Task: estimate the GGA-PBEsol result for rhombohedral Al<sub>4</sub>C<sub>3</sub> (space group R-3m, rhombohedral) (biaxially strained by +3% in the (0001) plane).
Answer: computed band gap 1.20 eV
When unstrained Al4C3 (R-3m) is measured, the band gap is 2.3 eV (single crystal, optical absorption).

Task: estimate the WC result for α-Co<sub>2</sub>Si (FM).
Answer: net magnetic moment 0.16 μB/atom

Q: What does GGA-PBEsol give for VWSi4 (space group Cmmm) (+0.5% uniaxial strain along [100])?
A: The volume is 13.0 Å³/atom.

Q: What does GGA-PBEsol give for VNiSi (space group F-43m)?
A: The volume is 13.3 Å³/atom.

Q: What does PET-OMat-S (machine-learned potential) give for BaZrInSi<sub>2</sub> (space group Cmmm, orthorhombic)?
A: The lowest optical phonon at the zone centre (negative if imaginary) is 29.95 cm⁻¹.

Q: What does GGA-PBE give for ordered WSe<sub>0.5</sub>Te<sub>1.5</sub> (space group P3m1, trigonal)?
A: The computed smallest direct gap is 0.851 eV.

Q: What does GGA-PBEsol give for cinnabar (HgS) (space group P3221)?
A: The mean electron effective mass is 0.74 m_e.
When HgS (sphalerite, F-43m) is measured, the electron mass is 0.045 m_e.

Q: What does GGA-PBE give for cubic CrN (uniaxially strained by -2% along [111]) (remark: not the ground state)?
A: The mean Fermi velocity is 2.216 10⁵ m/s, the spin polarisation near the Fermi level is 70.18 %, the largest spin moment on one atom is 2.407 μB, the energy relative to the unstrained cell is 2.601 meV/atom and the uniaxial stress, positive in tension is -4.637 GPa.
In experiments on unstrained CrN (Fm-3m), the ordered moment is 2.4 μB (for Cr, in the orthorhombic phase below the Néel point, by neutron diffraction).